Computed values

According to HSE06, a neutral Ru monovacancy (V_{Ru}) in RuPt2 (I4/mmm) (supercell size: 27 atoms) has a density of states within about 0.4 eV of the Fermi energy of 0.849 states/eV per atom.
According to mBEEF, In2Al5GaSb2As6 (Fmm2) (remark: doubtful) has an electron effective mass of 0.11 mₑ.
According to rVV10, a two-dimensional crystal of Hf3VS2Se6 (Cm) (2-layer stack) has a magnetic moment per atom of 0.09 μB per atom.
According to GGA-PBEsol, the (101) facet of L10 VIr (P4/mmm) (13.1 Å thick layer) has a WF of 4.60 eV.
According to GGA-PBEsol, YFeIrSi2 (I-4m2) has a B_0 of 172 GPa.
At the HSE06 level, Ba3ZnN2O (P4/mmm) shows a computed bandgap energy of 1.31 eV.
At the HSE06 level, the (100) surface of RbAuS2 (Cmcm) (14.2 Å film) shows a surface energy of 0.17 J/m².
According to HSE06, the (010) facet of K2PdS2 (Cmc21) (11.5 Å thick layer) has a computed bandgap energy of 1.34 eV.
At the r²SCAN level, ScZrS (P4/nmm) shows a density of states within about 0.4 eV of the Fermi energy of 0.761 states/eV per atom.
According to HSEsol, the (11-20) surface of CoCu2 (P-6m2) (4.9 Å film) has a computed bandgap energy of 0.00 eV.
According to rVV10, In substituting for Zr (next to 1 S and 5 Se) in Hf2Zr2S3Se5 (Pm) (1 in 4) has a substitutional energy of 3.87 eV.
At the GGA-PBEsol level, the (110) facet of Au3AgCu2 (P4/mmm) (8.0 Å thick layer) (remark: doubtful) shows a density of states within about 0.2 eV of the Fermi energy of 0.366 states/eV per atom.
At the r²SCAN level, Heusler FeCo2Ge shows a density of states within about 0.4 eV of the Fermi energy of 0.256 states/eV per atom and a largest on-site spin moment of 3.103 Bohr magnetons.
At the HSE12 level, W substituting for Ge (W_{Ge}) in α-cristobalite germanium dioxide (P41212) (1-in-8 replacement) shows a computed maximum gap around the Fermi energy of 3.667 eV, a computed E_LUMO − E_HOMO of 1.818 eV, a net μ_spin per cell of 2 Bohr magnetons and a largest on-site spin moment of 1.512 Bohr magnetons. When undoped GeO2 (rutile, P42/mnm) is measured, the band gap is 4.68 eV (10 K, optical absorption).
At the HISS level, the (11-20) facet of HgZn3S3Se (R3m) (7.8 Å thick layer) shows a computed lowest direct band-gap energy E_dir of 3.053 eV.
According to GGA-PBEsol, a neutral O monovacancy (V_{O}) (next to 5 Mg and 1 Zn) in Mg6CdZnO8 (Cmmm) (pure-element reservoirs, 32-atom supercell) has an energy of formation of 6.00 eV.
According to HSE06, the (101) facet of MoCuAl4 (P4/mmm) (6.7 Å thick layer) (remark: doubtful: it includes the strain energy of another functional's geometry) has a surface energy of 0.97 J/m².
At the SevenNet-l3i5 (machine-learned potential) level, Sb substituting for Sn in PdAuSn4 (P4/mmm) (1 in 16) shows a substitutional energy of 0.22 eV.
According to LDA, the (11-20) facet of RbK3Na2As2 (P3m1) (10.6 Å thick layer) (remark: doubtful: it includes the strain energy of another functional's geometry) has a surface energy of 0.36 J/m².
At the MACE-MPA-0 (machine-learned potential) level, the (100) facet of TaNbPd (P4/nmm) (8.2 Å thick layer) shows a surface energy of 2.41 J/m².
At the HSE06 level, FeRu5Sn6 (C2/m) shows a computed bandgap energy of 0.00 eV.
At the WC level, VPt8 (I4/mmm) shows a density of states within about 0.4 eV of the Fermi energy of 1.042 states/eV per atom.
At the PET-OMAD-S+D3(BJ) (machine-learned potential) level, Sb2SeTe2 (P2/m) shows an atomic volume of 28.0 Å3/atom. In experiments on Sb2SeTe2 (R-3m), the volume is 30.32 Å³/atom (302 K, diffraction).
According to GGA-PBEsol, RbK2TiCl6 (R-3) has a polycrystalline shear modulus in the Voigt-Reuss-Hill approximation of 5.99 GPa, a Young's modulus (Voigt–Reuss–Hill average) of 16.05 GPa, a C11 of 30.36 GPa, a C12 of 15.23 GPa, a C13 of 10.49 GPa and a C33 of 21.49 GPa.
At the HSE06 level, the (010) surface of BaMgAuGa2 (Imm2) (11.4 Å film) shows a density of states within about 0.2 eV of the Fermi energy of 0.510 states/eV per atom.
At the PBEsol+DMFT level, Ti2Ta2CoAl7 (Imm2) shows a largest screened d-shell local moment in the paramagnetic phase of 0.460 Bohr magnetons and a largest instantaneous d-electron local moment of 1.634 Bohr magnetons.
At the TM level, a neutral Ga-on-In antisite defect (Ga_{In}) (site 2 of 2) in In2GaAl3Sb6 (P1) (supercell size: 36 atoms) shows a computed maximum gap around the Fermi energy of 0.706 eV and a computed E_LUMO − E_HOMO of 0.706 eV.
At the HSE06 level, Ca6S5 (C2/m) shows a computed lowest direct band-gap energy E_dir of 1.024 eV.
According to HISS, the (100) facet of PtNi2Ga (I-4m2) (5.6 Å thick layer) has a density of states within about 0.2 eV of the Fermi energy of 0.457 states/eV per atom.
According to rev-vdW-DF2, a film, in (110) orientation, of TiIrO4 (t_film ≈ 9 Å, surface ∥ parent {100}_tet, S replacing the outermost O) has a density of states within about 0.2 eV of the Fermi energy of 0.491 states/eV per atom.
At the AM05 level, Hf substituting for Pu (Hf_{Pu}) (6-fold site) in Pu5Os3 (C2/c) (1-in-20 replacement) shows a density of states within about 0.4 eV of the Fermi energy of 2.813 states/eV per atom, a spin polarization near the Fermi level of 74.84 %, a net μ_spin per cell of 90.41 Bohr magnetons and a largest on-site spin moment of 4.885 Bohr magnetons.
According to WC, Rh substituting for Co in ScCoSn4 (Fmmm) (1 in 4) has a density of states within about 0.4 eV of the Fermi energy of 0.526 states/eV per atom.